Simulation summary

KCl / DFT-PBE / volume per atom 32.1 Å3/atom [measured: volume 31.08 Å³/atom (298 K, diffraction)]